trigonal As1 Br1 Te1 (P3m1) (lattice parameters set to TeAsCl values) was studied in rVV10 (remark: without LO-TO splitting), where its highest-frequency Γ mode without LO–TO splitting equals 226 1/cm.
Within AM05, trigonal Ca1 Fr2 I6 Zn1 (P-3m1) is found to have a harmonic average of the effective mass of holes over crystal directions of 1.079 m_e.
monoclinic Al1 Ga1 O8 V2 (C2/m) was studied in MS-B86bl, where its harmonic average of the effective mass of holes over crystal directions equals 1.932 m_e.
tetragonal In4 N2 P1 Sb1 (P-4m2) was studied in HSE06, where its calculated band gap Eg equals 0.00 eV.
trigonal Ag2 Cu3 Ni1 (P-3m1) (-1% strain applied along the [0001] axis) was studied in EAM (force field), where its V/N equals 13.9 Å³/atom.
A15 Nb3Sb (P = 2 GPa) was studied in r²SCAN, where its average DOS within approximately ±0.2 eV of the Fermi level equals 0.496 states/eV per atom, its shear modulus (VRH average) equals 91.90 GPa, its E_VRH equals 237.5 GPa, its elastic stiffness c11 equals 348.1 GPa, its elastic stiffness c12 equals 111.4 GPa and its elastic stiffness c44 equals 77.53 GPa.
Within r²SCAN, rhombohedral Cs1 S1 Sb1 Te1 (R3m) is found to have a V/N of 34.3 Å³/atom.
NiAs-type MgTe (P63/mmc) was studied in TM, where its V/N equals 25.6 Å³/atom. Experiment gives MgTe (P63mc) a volume of 33.00 Å³/atom (diffraction).
Within r²SCAN, orthorhombic Ge1 Ni1 Ti1 (Pnma) is found to have a compression modulus of 171 GPa.
Fr2CuAgO4 (Amm2) (+1% uniaxial strain along [100]) was studied in HSE06, where its calculated band gap Eg equals 2.84 eV.
Within rVV10, TaReS3Te (P3m1) (remark: without LO-TO splitting) is found to have a highest-frequency Γ mode without LO–TO splitting of 378 1/cm.
Within r²SCAN, PdNiAuIn (Pmmm) is found to have a wavenumber of the lowest-lying optical phonon at the Brillouin zone centre (negative if imaginary) of 85.84 1/cm.
Within PBEsol, tetragonal Cu1 Ga1 Zn1 (P4/nmm) is found to have a compression modulus of 94 GPa.
Within PBEsol, magnesite (MgCO3) (R-3c) ((0001) biaxial strain, ε = +1.5%) is found to have an εzz (z normal to the (0001) plane) of -1.183 %.
Within PET-OMat-S (machine-learned potential), hexagonal Hf6 Ni1 Sb2 (P-62m) (lattice parameters set to Hf6NiGa2 values) (remark: without LO-TO splitting) is found to have a highest-frequency Γ mode without LO–TO splitting of 224 1/cm.
orthorhombic ordered Na0.8Cs0.2I (Immm) was studied in r²SCAN+D4, where its V/N equals 38.8 Å³/atom.
monoclinic O1 Rb2 Se2 Zn2 (C2/m) (-2% strain applied along the [100] axis) was studied in LDA, where its V/N equals 22.2 Å³/atom.
Rb2SeI4 (I4/mmm) was studied in SevenNet-0 (machine-learned potential) (remark: without LO-TO splitting), where its highest-frequency Γ mode without LO–TO splitting equals 146 1/cm.
rhombohedral ordered Mg0.5Cd0.5O (R-3m) was studied in PBEsol+D3(BJ), where its wavenumber of the lowest-lying optical phonon at the Brillouin zone centre (negative if imaginary) equals 165.1 1/cm, its mean high-frequency relative permittivity equals 4.637, its direction-averaged n(0) equals 2.153 and its birefringence (ne − no) equals 0.049.
Within WC, tetragonal Co1 Zn3 (I4/mmm) is found to have an average DOS within approximately ±0.2 eV of the Fermi level of 0.552 states/eV per atom and a mean carrier speed at the Fermi energy of 3.714 10⁵ m/s.
tetragonal Al4 Cr1 Cu4 W3 (I4mm) was studied in r²SCAN, where its calculated band gap Eg equals 0.00 eV.
Within PBEsol, ScAg2Ga (P4/mmm) is found to have an elastic stiffness c13 of 76.62 GPa, an elastic stiffness c33 of 148.7 GPa, an elastic stiffness c44 of 13.90 GPa, a directionally averaged bare plasma frequency of 4.813 eV, an ωp (basal plane) of 5.303 eV and an ωp ∥ c of 3.639 eV.
Ba2Ca2Sb2O (I4/mmm) was studied in PBEsol, where its wavenumber of the lowest-lying optical phonon at the Brillouin zone centre (negative if imaginary) equals 60.19 1/cm, its directionally averaged lattice thermal conductivity κL at 300 K equals 2.950 W/m·K, its phonon thermal conductivity perpendicular to the c-axis at 300 K equals 3.754 W/m·K and its direction-averaged lattice contribution to the thermal conductivity at 300 K with every element isotopically pure equals 2.967 W/m·K.
Within HSE06, tetragonal Al1 Br4 Cu1 (I-4) (lattice parameters set to CuAlCl4 values) is found to have a calculated minimum direct band gap of 4.321 eV. As measured, unstrained Al1 Br4 Cu1 (P-42c) has an optical gap of 4.39 eV (powder, diffuse reflectance onset).